Simulation summary

| crystal | space group | theory | result | measured |
|---|---|---|---|---|
| CsBr4Cl | Pnma | r2SCAN+rVV10 | ΔHf -0.80 eV/atom | - |
| alpha-TiNBr | - | r²SCAN | cell volume per atom 19.0 A^3/atom | volume 18.26 Å³/atom (diffraction) |
| CsCd4As3 | P-43m, #215 | HSE | calculated bandgap energy 0.00 eV | - |
| Zn(NH3)CN2 | Cc, #9 | r2SCAN+rVV10 | magnetic moment 0.00 μ_B/atom | - |
| CsRbLi2O2 | Immm | r²SCAN | cell volume per atom 23.0 A^3/atom | - |
| SrBr2 | Pca2_1, #29 | r2SCAN, of the electrons alone, at long wavelengths | refractive index 1.750; birefringence 0.004 | - |
| CdPO3 | P-31m | r2SCAN, averaged at 300 K | average hole effective mass 3.86 m_0 | - |
| KPt2Po3 | R-3m, #166 | r2SCAN+rVV10 | magnetic moment 0.00 μ_B/atom | - |